First-principles data

Y3CoAl3Si2 (P31m), neutral Co-on-Si antisite, 27-atom cell, from the pure elements
functional: GGA-PBEsol
formation energy: 1.49 eV

gamma-tungsten trioxide, strontium substituting for tungsten (Sr$_{\mathrm{W}}$) (site 2 of 2), 1/8 substitution
functional: HSE
theoretical widest gap near the Fermi level: 2.066 eV
theoretical gap between filled and empty levels: 2.066 eV
net spin moment of the cell: 4 μB
largest spin moment on one atom: 1.010 μB
measured: undoped WO3 (monoclinic, P21/c): band gap 2.61 eV (powder, UV-vis diffuse reflectance)

MoNi3 (P63/mmc)
functional: SevenNet-l3i5 (machine-learned potential)
remark: without LO-TO splitting
highest zone-center phonon: 244 cm⁻¹

Ba2InO4 (I4/mmm), (100) surface, 10.5 Å film
functional: r²SCAN
density of states within about 0.2 eV of the Fermi level: 1.201 states/eV per atom

Rb$_2$MnI$_6$(111) surface (Fm-3m, No. 225), 6.4 Å thick film
functional: r²SCAN
magnetic moment: 0.33 μB per atom

CsRbAg2HfSe4 (P2), Sc substituting for Hf, 1 in 4
functional: HSE
theoretical widest gap near the Fermi level: 2.564 eV
theoretical gap between filled and empty levels: 0.000 eV

dicalcium manganate (Pbam, No. 55)
functional: r2SCAN+rVV10
electron effective mass: 1.23 electron masses

Cs$_2$CuAgO$_2$ (Fmmm, No. 69)
functional: MACE-MPA-0 (machine-learned potential)
shear modulus (Hill average): 6.75 GPa
Young's modulus (Hill average): 18.44 GPa
highest zone-centre vibration of the computed cell: 580.3 cm⁻¹
energy of mixing from CsAgO and CsCuO in the I4/mmm structure: -6.012 meV/atom
Poisson's ratio (Hill average): 0.365
longitudinal speed of sound in a polycrystal: 2.564 km/s

TiTaO$_4$(010) surface (P2/c, No. 13), 16.9 Å thick film
functional: r²SCAN
magnetic moment: 0.17 μB per atom

PNO (Cc, No. 9), arsenic substituting for nitrogen (As$_{\mathrm{N}}$), 6.25% As-doped
functional: HSE
lattice constant a: 6.697 Å
lattice constant b: 6.715 Å
lattice constant c: 4.636 Å
mean distance from the doped site to its 2 nearest neighbours: 2.171 Å
change in volume per atom: 3.074 %

V$_2$CS$_2$ (P-3m1, No. 164), 2D sheet, 1-layer
functional: rVV10
density of states within about 0.2 eV of the Fermi level: 0.364 states/eV per atom

TiTa$_2$Fe$_3$ (P4/mmm, No. 123)
functional: GGA-PBEsol
density of states within about 0.4 eV of the Fermi level: 0.800 states/eV per atom
spin polarisation near the Fermi level: 52.89 %
largest spin moment on one atom: 1.053 μB